Calculated properties

CuSiP2 in Ima2 was studied in DFT (r2SCAN), where its density of states within about 0.4 eV of the Fermi level equals 0.291 states/eV per atom.
Cd6S2Se3Te in Pm (+0.8% strain applied along the [001] axis) was studied in DFT (r2SCAN), where its longest distance from Te to its first shell of neighbours equals 2.810 Å and its mean transverse strain equals -0.245 %.
CaPtPdGe2 in I-4m2 was studied in SCAN+rVV10, where its density of states within about 0.2 eV of the Fermi level equals 0.485 states/eV per atom.
Within PBEsol+D3, chalcopyrite MgSiP2 in I-42d is found to have a calculated smallest direct gap of 1.215 eV. Experiment gives it a band gap of 2.34 eV (chalcopyrite, UV-vis-NIR transmittance).
MgCo2AsP in I4mm was studied in HISS, where its density of states within about 0.2 eV of the Fermi level equals 0.427 states/eV per atom.
Within DFT (r2SCAN), RuCsO3 in R-3m is found to have a formation energy of -1.3 eV per atom.
Pb4Ni in P3121 (cell parameters taken from NiSn4) was studied in BEEF-vdW, where its density of states within about 0.4 eV of the Fermi level equals 0.451 states/eV per atom.
Within DFT (PBEsol), Fe2UGe2 in I4/mmm (+1% strain applied along the [001] axis) is found to have a volume of 15 Å³ per atom.
Ga2In4Se5S in P3m1 was studied in rev-vdW-DF2, where its formation energy equals -0.5 eV per atom.
AlTlPAs in I41md was studied in MS2 (remark: doubtful: it includes the strain energy of another functional's geometry), where its formation energy equals 0.0 eV per atom.
BiInHg2Sr in C2/m (biaxially strained by +2% in the (010) plane) was studied in DFT (PBEsol), where its volume equals 29 Å³ per atom.
Pb4Ge3Sn in Amm2 (at 1 GPa) was studied in DFT (LDA), where its density of states within about 0.2 eV of the Fermi level equals 0.229 states/eV per atom.
TiVO4 in Pmc21 (on the lattice of NbVO4) was studied in DFT (LDA), where its net magnetic moment equals 0.2 μB per atom.
Within DFT (r2SCAN), Sr2ZrBiO6 in P21/c is found to have a formation energy of -2.8 eV per atom.
SnMnGe in I4mm (spin spiral, turn angle 90°) was studied in DFT (PBEsol), where its mean distance to the nearest neighbour equals 2.619 Å.
Within MEAM (force field), CrCo2Ni9 in P4/mmm is found to have a bulk modulus of 193 GPa.
MnPd3Au4 in Immm was studied in DFT (LDA), where its density of states within about 0.2 eV of the Fermi level equals 0.387 states/eV per atom, its spin polarisation near the Fermi level equals -31.72 % and its largest spin moment on one atom equals 3.914 μB.
Pd2IrTi3Ge2Si in Amm2 was studied in MS-B86bl, where its formation energy equals -0.8 eV per atom.
Within DFT (r2SCAN), antifluorite Li2S in Fm-3m is found to have a volume of 16 Å³ per atom. Measurements on Li2S (Fm-3m) find a volume of 15.62 Å³/atom (diffraction).
Within PET-OMat-S (machine-learned potential), tetragonal MoB (+1% strain applied along the [001] axis) is found to have an energy relative to the unstrained cell of 1.160 meV/atom and a uniaxial stress, positive in tension of 3.517 GPa.
Within DFT (PBEsol), Au5K7Sb4O16 in P2 is found to have a mean distance from the Au site to its 2 nearest neighbours of 2.066 Å.
FeTi2LaN in P4/mmm (at 3 GPa) was studied in MACE-MPA-0 (machine-learned potential), where its volume equals 17 Å³ per atom.
Within hybrid DFT (HSE06), BeCd6S7 in R3 is found to have a calculated smallest direct gap of 2.453 eV and a hole mass (harmonic mean over directions) of 0.413 m_e.
Within hybrid DFT (HSE06), ZrGeO4 in I41/amd (remark: doubtful) is found to have a hole mass (harmonic mean over directions) of 2.301 m_e.
Within PBEsol+SOC, ReRbO3Cl in P21/m is found to have a density of states within about 0.4 eV of the Fermi level of 0.279 states/eV per atom, a largest spin moment on one atom of 0.205 μB and a largest orbital moment on one atom, in size of 0.014 μB.
Within PET-OMat-S (machine-learned potential), Mn3Hf5 in P4/mmm is found to have a shear modulus (Hill average) of 34.36 GPa, a Young's modulus (Hill average) of 93.90 GPa, an elastic constant C11 of 227.1 GPa, an elastic constant C12 of 71.67 GPa, an elastic constant C13 of 75.30 GPa and an elastic constant C33 of 166.1 GPa.
Ni3Pt5 in Cmmm (FM spin arrangement) was studied in DFT (r2SCAN), where its density of states within about 0.4 eV of the Fermi level equals 1.148 states/eV per atom, its spin polarisation near the Fermi level equals -50.39 % and its largest spin moment on one atom equals 0.955 μB.
VTa7 in R-3m was studied in DFT (PBEsol), where its volume equals 17 Å³ per atom.
Within LDA (VWN), SnCoIrMn in F-43m is found to have a calculated band gap of 0.0 eV.
TaPb2BiO6 in I4/m was studied in hybrid DFT (HSE06), where its calculated smallest direct gap equals 2.851 eV.
Within r²SCAN+rVV10, Re2VWTe8 in Imm2 is found to have a calculated band gap of 0.0 eV.
Within rVV10, α-Bi2SeO5 is found to have a shear modulus (Hill average) of 25.81 GPa, a Young's modulus (Hill average) of 66.54 GPa and a Poisson's ratio (Hill average) of 0.289.